Calculated properties

We ran PET-OMat-S (machine-learned potential) on isoferroplatinum (Pt₃Fe) (remark: not the ground state) and found that its longitudinal speed of sound in a polycrystal is 4.180 km/s, its transverse speed of sound in a polycrystal is 2.124 km/s and its elastic Debye temperature is 287.9 K.
We ran SevenNet-l3i5 (machine-learned potential) on Li₆AsPO₈ in P23, no. 195 and found that its longitudinal speed of sound in a polycrystal is 6.372 km/s, its transverse speed of sound in a polycrystal is 3.641 km/s and its elastic Debye temperature is 552.8 K.
We ran PET-OMat-S (machine-learned potential) on PbLaNi₂S₆ in Fm3̄m, no. 225 and found that its longitudinal speed of sound in a polycrystal is 4.207 km/s, its transverse speed of sound in a polycrystal is 1.434 km/s and its elastic Debye temperature is 182.0 K.
We ran MACE-MPA-0 (machine-learned potential) on CSiO₄ in F4̄3m, no. 216 and found that its longitudinal speed of sound in a polycrystal is 11.40 km/s, its transverse speed of sound in a polycrystal is 5.748 km/s and its elastic Debye temperature is 806.4 K.
When Y₃GaP₄ in Pm3̄m, no. 221 is calculated with PET-MAD-S 1.6 (machine-learned potential), the longitudinal speed of sound in a polycrystal is 5.735 km/s, the transverse speed of sound in a polycrystal is 3.232 km/s and the elastic Debye temperature is 381.1 K.
We ran SevenNet-l3i5 (machine-learned potential) on Cr₃InN₄ in Pm3̄m, no. 221 (remark: not the ground state) and found that its longitudinal speed of sound in a polycrystal is 6.969 km/s, its transverse speed of sound in a polycrystal is 3.642 km/s and its elastic Debye temperature is 560.0 K.
When cubic PbHfO3 in Pm-3m (at 5 GPa) is calculated with PBEsol, the longitudinal speed of sound in a polycrystal is 5.546 km/s, the transverse speed of sound in a polycrystal is 3.008 km/s and the elastic Debye temperature is 418.6 K.
We ran MACE-MPA-0 (machine-learned potential) on B2 HfPt in Pm3̄m, no. 221 and found that its longitudinal speed of sound in a polycrystal is 3.575 km/s, its transverse speed of sound in a polycrystal is 1.385 km/s and its elastic Debye temperature is 176.7 K.
We ran SevenNet-l3i5 (machine-learned potential) on Mn₆AlIn in Pm3̄, no. 200 and found that its longitudinal speed of sound in a polycrystal is 5.091 km/s, its transverse speed of sound in a polycrystal is 2.677 km/s and its elastic Debye temperature is 383.9 K.
When HfNiPb in F4̄3m, no. 216 is calculated with PET-OMat-S (machine-learned potential), the longitudinal speed of sound in a polycrystal is 4.086 km/s, the transverse speed of sound in a polycrystal is 2.307 km/s and the elastic Debye temperature is 282.0 K.
When rock-salt GeSe in Fm3̄m, no. 225 is calculated with PBEsol, the longitudinal speed of sound in a polycrystal is 4.786 km/s, the transverse speed of sound in a polycrystal is 2.922 km/s and the elastic Debye temperature is 345.9 K.
When GeCO4 in F-43m is calculated with PBE (remark: doubtful), the longitudinal speed of sound in a polycrystal is 8.053 km/s, the transverse speed of sound in a polycrystal is 2.378 km/s and the elastic Debye temperature is 323.9 K.
When GaAlO₃ in Pm3̄m, no. 221 is calculated with MACE-MPA-0 (machine-learned potential), the longitudinal speed of sound in a polycrystal is 7.257 km/s, the transverse speed of sound in a polycrystal is 3.921 km/s and the elastic Debye temperature is 600.3 K.
When Zn₂Re₂O₇ in Fd3̄m, no. 227 is calculated with PET-OMat-S (machine-learned potential), the longitudinal speed of sound in a polycrystal is 5.501 km/s, the transverse speed of sound in a polycrystal is 2.863 km/s and the elastic Debye temperature is 417.6 K.
When rock-salt CdS in Fm-3m is calculated with PBEsol, the longitudinal speed of sound in a polycrystal is 4.878 km/s, the transverse speed of sound in a polycrystal is 2.654 km/s and the elastic Debye temperature is 325.5 K. When CdS (P63mc) is measured, the Debye temperature is 215 K (from elastic constants, low-temperature limit, T = 0). When CdS (wurtzite, P63mc) is measured, the longitudinal speed of sound is 4.24 km/s and the transverse speed of sound is 1.84 km/s.
We ran MACE-MPA-0 (machine-learned potential) on Ir₃Ga in Pm3̄m, no. 221 and found that its longitudinal speed of sound in a polycrystal is 4.890 km/s, its transverse speed of sound in a polycrystal is 2.427 km/s and its elastic Debye temperature is 331.6 K.
We ran MACE-MPA-0 (machine-learned potential) on Cs₂InTiH₆ in Fm3̄m, no. 225 and found that its longitudinal speed of sound in a polycrystal is 3.458 km/s, its transverse speed of sound in a polycrystal is 2.139 km/s and its elastic Debye temperature is 265.4 K.
When CdCoO₂ in P4̄m2, no. 115 is calculated with LDA (remark: not the ground state), the longitudinal speed of sound in a polycrystal is 4.729 km/s, the transverse speed of sound in a polycrystal is 1.338 km/s and the elastic Debye temperature is 193.9 K.
When half-Heusler LuNiBi in F4̄3m, no. 216 is calculated with MACE-MPA-0 (machine-learned potential), the longitudinal speed of sound in a polycrystal is 3.789 km/s, the transverse speed of sound in a polycrystal is 2.097 km/s and the elastic Debye temperature is 248.7 K.
When TiMoCoAl in F-43m is calculated with EAM (force field), the longitudinal speed of sound in a polycrystal is 5.035 km/s, the transverse speed of sound in a polycrystal is 2.127 km/s and the elastic Debye temperature is 285.6 K.
We ran PBEsol on Sc₃BSn in Pm3̄m, no. 221 and found that its longitudinal speed of sound in a polycrystal is 6.447 km/s, its transverse speed of sound in a polycrystal is 4.041 km/s and its elastic Debye temperature is 492.5 K.
We ran CHGNet 0.3.0 (machine-learned potential) on Co in Fm3̄m, no. 225 and found that its longitudinal speed of sound in a polycrystal is 4.473 km/s, its transverse speed of sound in a polycrystal is 2.244 km/s and its elastic Debye temperature is 339.4 K. In the lab, it shows a Debye temperature of 410 K (cubic). In the lab, Co (P63/mmc) shows a longitudinal speed of sound of 5.88 km/s (293 K) and a transverse speed of sound of 3.049 km/s (298 K).
We ran PBEsol on TiCo₂Al in P4/mmm, no. 123 and found that its longitudinal speed of sound in a polycrystal is 6.902 km/s, its transverse speed of sound in a polycrystal is 3.771 km/s and its elastic Debye temperature is 547.5 K.
We ran GFN1-xTB (tight binding) on rock-salt VN in Fm-3m and found that its longitudinal speed of sound in a polycrystal is 5.829 km/s, its transverse speed of sound in a polycrystal is 2.653 km/s and its elastic Debye temperature is 439.7 K. Measurements on it find a Debye temperature of 420 K (calorimetric).
We ran MACE-MPA-0 (machine-learned potential) on LiGa3 in Pm-3m (on the lattice of LuGa3) and found that its longitudinal speed of sound in a polycrystal is 2.907 km/s, its transverse speed of sound in a polycrystal is 1.450 km/s and its elastic Debye temperature is 182.7 K.
When LaTe in Pm3̄m, no. 221 is calculated with r2SCAN, the longitudinal speed of sound in a polycrystal is 3.678 km/s, the transverse speed of sound in a polycrystal is 1.963 km/s and the elastic Debye temperature is 208.6 K. Experiment gives LaTe (Fm-3m) a Debye temperature of 175 K (calorimetric, low-temperature specific heat).
When SnSi₂Ge₃ in C222₁, no. 20 is calculated with GFN1-xTB (tight binding), the longitudinal speed of sound in a polycrystal is 5.182 km/s, the transverse speed of sound in a polycrystal is 2.747 km/s and the elastic Debye temperature is 315.0 K.
When L12 TaIr3 in Pm-3m is calculated with PET-OMAD-S (machine-learned potential), the longitudinal speed of sound in a polycrystal is 5.269 km/s, the transverse speed of sound in a polycrystal is 3.091 km/s and the elastic Debye temperature is 417.1 K.
When GeSnO₄ in F4̄3m, no. 216 is calculated with rigid-ion Morse (force field), the longitudinal speed of sound in a polycrystal is 6.479 km/s, the transverse speed of sound in a polycrystal is 2.670 km/s and the elastic Debye temperature is 309.0 K.
When PbSnO3 in Pm-3m (on the lattice of PbTiO3) is calculated with MACE-MPA-0 (machine-learned potential), the longitudinal speed of sound in a polycrystal is 6.255 km/s, the transverse speed of sound in a polycrystal is 3.271 km/s and the elastic Debye temperature is 468.7 K.
When InGaAlP₃ in Imm2, no. 44 is calculated with PBE, the longitudinal speed of sound in a polycrystal is 5.852 km/s, the transverse speed of sound in a polycrystal is 3.342 km/s and the elastic Debye temperature is 391.1 K.
We ran MACE-MPA-0 (machine-learned potential) on CuNi₄FeS₈ in F4̄3m, no. 216 and found that its longitudinal speed of sound in a polycrystal is 6.026 km/s, its transverse speed of sound in a polycrystal is 3.165 km/s and its elastic Debye temperature is 425.6 K.